Calculated properties

Calculations on CsICl6 (R-3m) with LDA yield a computed band-gap energy of 1.59 eV.

With r²SCAN+rVV10, we obtain for monoclinic Ba1 Ni3 P2 (C2/m) a computed band-gap energy of 0.00 eV.

Calculations on the (100) facet of orthorhombic Au1 Bi2 Sn1 (Pmmn) (film thickness 7.8 Å) with HSE06 yield a computed band-gap energy of 0.00 eV.

Calculations on the (11-20) facet of rhombohedral ordered Ba0.5Sr0.5F (R-3m) (film thickness 6.6 Å) with HISS+SOC yield a computed band-gap energy of 0.00 eV.

With HSE06, we obtain for tetragonal Ga1 Mo1 Rh6 (P4/mmm) a computed band-gap energy of 0.00 eV.

Calculations on triclinic Be2 Bi1 P2 Sb1 Sn2 (P1) with HSE06 yield a computed band-gap energy of 0.50 eV.

With WC, we obtain for the (001) surface of In2PSb (P21/m) (10.8 Å film) a computed band-gap energy of 0.00 eV.

With HISS, we obtain for orthorhombic Ge5 Sn1 (Cmc2_1) a computed band-gap energy of 0.57 eV.

With LDA, we obtain for monoclinic Br1 Cs1 Hg1 I2 (P2_1/m) a computed band-gap energy of 2.10 eV.

With HISS, we obtain for hexagonal C2 In1 Sb1 V4 (P-6m2) a computed band-gap energy of 0.00 eV.

With HSE06, we obtain for the (110) facet of tetragonal Al2 Co3 Ga1 (P4/mmm) (film thickness 6.0 Å) a computed band-gap energy of 0.00 eV.

With r²SCAN, we obtain for the (100) facet of tetragonal Ag2 In1 Mg2 (P4/mbm) (film thickness 3.8 Å) a computed band-gap energy of 0.00 eV.

Calculations on the (010) facet of orthorhombic Ga5 Rh6 Sc1 (Cmmm) (film thickness 12.8 Å) with PBEsol yield a computed band-gap energy of 0.00 eV.

Calculations on the (10-10) facet of hexagonal Ge1 Hf3 Si2 Ti3 (P-62m) (film thickness 12.1 Å) with HSE06 yield a computed band-gap energy of 0.00 eV.

Calculations on the (10-10) facet of hexagonal Ge1 Pd1 Pt1 (P6_3mc) (film thickness 10.6 Å) with HSE06 yield a computed band-gap energy of 0.00 eV.

With vdW-DF2, we obtain for the (0001) facet of hexagonal Y1 Zr3 (P6_3/mmc) (film thickness 10.4 Å) a computed band-gap energy of 0.00 eV.

With HSEsol, we obtain for the (100) facet of tetragonal Co1 Ni1 P2 Sr1 (I-4m2) (film thickness 3.8 Å) (remark: doubtful) a computed band-gap energy of 0.57 eV.

With HSE12s, we obtain for the (001) facet of orthorhombic Ba5 P4 (Cmce) (film thickness 12.5 Å) a computed band-gap energy of 1.03 eV.

Calculations on the (010) facet of monoclinic Bi1 Sb3 Se6 (P2_1/m) (film thickness 8.0 Å) with HISS+SOC yield a computed band-gap energy of 1.74 eV.

With HSE06, we obtain for CaTiF6 (R-3m) a computed band-gap energy of 6.54 eV.

With HSE06, we obtain for orthorhombic Au4 Bi4 O4 S1 Se3 (Imm2) a computed band-gap energy of 0.40 eV.

With r²SCAN+rVV10, we obtain for the (110) surface of V3Rh7 (C2/m) (14.5 Å film) a computed band-gap energy of 0.00 eV.

With HSE06, we obtain for the (010) facet of orthorhombic B1 Ir1 (Pnma) (film thickness 7.7 Å) a computed band-gap energy of 0.00 eV.

Calculations on rhombohedral Bi1 Si1 Te3 (R-3) with sX-LDA yield a computed band-gap energy of 1.07 eV. As measured, it has a band gap of 0.25 eV (infrared absorption edge).

Calculations on tetragonal Co1 Mo1 O6 Sr2 (I4/m) with LDA yield a computed band-gap energy of 0.00 eV.

Calculations on Ta3Mo3CN5 (P2) with PBEsol yield a computed band-gap energy of 0.00 eV.

With HSE06, we obtain for the (111) facet of cubic Fe1 Ga6 Y2 (Fm-3m) (film thickness 4.9 Å) a computed band-gap energy of 0.00 eV.

With HSE12, we obtain for the (100) facet of orthorhombic Na1 Ni1 O2 (Pmmn) (film thickness 5.6 Å) a computed band-gap energy of 2.27 eV.

With PBEsol, we obtain for the (001) facet of monoclinic F8 Ni2 Pt1 (C2/m) (film thickness 4.2 Å) (remark: not the ground state) a computed band-gap energy of 0.76 eV.

With HISS+SOC, we obtain for the (010) surface of CsLiCu2Br4 (I222) (12.5 Å film) a computed band-gap energy of 4.59 eV.

Calculations on Ca2IrRhZn4 (Amm2) with HSEsol+SOC yield a computed band-gap energy of 0.00 eV.

With mBJ, we obtain for cubic Ca1 O4 Y2 (Fd-3m) a computed band-gap energy of 5.63 eV.